Computed values

## scheelite LuO4V
GGA-PBEsol results
cell volume per atom: 11.2 Å^3/atom
experimental value: LuO4V (I41/amd): volume = 12.80 Å³/atom (298 K, diffraction)

## RbYSTe [R3m]
PET-MAD-S 1.6 (machine-learned potential) results
K0: 39 GPa

## AlPtSi [F-43m], same cell size and shape as PtGaSi
HSE06 results
theoretical band gap Eg: 0.00 eV

## Al3GaIn3Sb7 [R3m]
HSE06 results
theoretical Eg^dir: 0.602 eV

## In2AlBi3 [Cm]
HSE12s+SOC results
theoretical band gap Eg: 0.00 eV

## Al3BP3Sb [P3m1]
OFR2 results
theoretical band gap Eg: 0.00 eV

## CdGaSSb [R3m], (11-20) biaxial strain, ε = -0.8%
HSE03 results
theoretical band gap Eg: 0.71 eV

## MgScSe2 [P4/mmm]
LDA results
cell volume per atom: 19.5 Å^3/atom

## BeMg3SeTe3 [Cm]
r²SCAN results
ρ: 3.902 g/cc
mean distance to the closest neighbouring atom: 2.542 Å
lattice parameter a: 15.88 Å
lattice parameter b: 4.335 Å
unit-cell edge length c: 7.568 Å
β (conventional cell): 117.3 °

## Ba3Bi2FeO9 [P-3m1], sheared by +4.5% between the [11-20] and [1-100] axes
GGA-PBEsol results
net magnetization: 0.23 Bohr magnetons per atom

## Au4Si [I-42m]
r2SCAN+D3(BJ) results
cell volume per atom: 17.7 Å^3/atom

## Al3PtTa2 [P3m1]
GGA-PBEsol results
remark: without LO-TO splitting
highest phonon wavenumber at q = 0 (without LO–TO splitting): 352 cm-1

## BrIPb [R-3m]
HSE06+BSE results
n at 589 nm including e–h interaction: 2.641

## AgKSe [P4/nmm], sheared by +1.8% between the [001] and [110] axes
PET-OMAD-S (machine-learned potential) results
strain energy per atom: 0.339 meV atom⁻¹
tangential stress: 0.233 GPa

## Hf2S3Se3Sn [P3m1], (0001) biaxial strain, ε = +3%
r²SCAN results
theoretical band gap Eg: 0.81 eV

## YCuIn5 [P4/mmm]
GGA-PBEsol results
K0: 66 GPa

## PtRh3 [Pm-3m]
LDA results
remark: without LO-TO splitting
highest phonon wavenumber at q = 0 (without LO–TO splitting): 247 cm-1

## CaH6RuSr [F-43m]
r2SCAN+D3(BJ) results
cell volume per atom: 11.0 Å^3/atom

## ordered Al0.25In0.75P0.75Sb0.25 [Pm], [100] axis strained uniaxially by -1.2%
GGA-PBEsol results
minimum optical phonon frequency ω_min at the Γ point (imaginary modes negative): 42.58 cm-1

## CdGe2P4Pb [I-4]
r²SCAN results
E_form: 0.02 eV/atom

## NbVW [P-3m1]
PBEsol+DMFT results
max. long-lived d moment (PM state): 0.318 μ_B
largest unscreened (instantaneous) d-shell local moment: 1.868 μ_B
mass enhancement m*/m: 1.210

## Li3NbO4 [Imm2]
WC results
cell volume per atom: 18.8 Å^3/atom
experimental value: Li3NbO4 (C2/m): volume = 9.48 Å³/atom (300 K, diffraction)

## ordered Zr0.5Ti0.5Se1.5S1.5 [Pm]
SCAN+rVV10 results
cell volume per atom: 21.2 Å^3/atom

## GaO [Imm2], uniaxially strained by +1% along [010], zero transverse strain
r²SCAN results
mean distance to the closest neighbouring atom: 1.893 Å
minimum first-shell distance around O: 1.893 Å
maximum first-shell bond length around oxygen: 1.899 Å

## MoN4TiZr2 [P3m1]
vdW-DF-cx results
net magnetization: 0.02 Bohr magnetons per atom

## Al3Ir2NiTi3 [P-62m]
SevenNet-l3i5 (machine-learned potential) results
E_form: -0.84 eV/atom

## LiN3 [I4/mcm]
HSE06 results
theoretical band gap Eg: 4.74 eV

## ordered ZnS0.2Te0.8 [Imm2]
GGA-PBEsol results
remark: doubtful
static dielectric constant: 11.5

## eta-N2Ti3
PET-OMat-S (machine-learned potential) results
K0: 190 GPa

## CuTa2 [I4/mcm]
EAM (force field) results
G_VRH: 48.52 GPa
Hill Young's modulus EH: 131.8 GPa
c11: 227.7 GPa
c12: 178.2 GPa
c13: 113.2 GPa
c33: 174.2 GPa

## SnGe4Pb [P3m1]
PET-OMAD-S (machine-learned potential) results
G_VRH: 22.21 GPa
Hill Young's modulus EH: 57.76 GPa
c11: 80.31 GPa
c12: 33.22 GPa
c13: 28.99 GPa
c33: 90.65 GPa

## ZrPtNi4 [F-43m], at 2.5 GPa
LDA results
N(E) within ~0.2 eV of EF: 1.045 states/eV per atom